Calculated properties

crystal, symmetry, case, measured, functional, theoretical electronic band gap [eV]
intermetallic Rh₂AgSn₂(100) surface, No. 127, 11.3 Å thick film, -, DFT-PBEsol, 0.00
hafnium titanium tantalum nitride (Hf₃Ti₂TaN₆), No. 12, "(010) surface plane, 4.7 Å thick film", -, DFT-r2SCAN, 0.00
tungsten ruthenium nickel silicide (WRuNiSi₃), No. 160, -, -, r2SCAN+rVV10, 0.23
scheelite LuPO₄(001) surface, -, 5.5 Å thick film, bulk LuPO4 (I41/amd): optical gap 8.6 eV (host exciton creation energy), HLE16, 6.06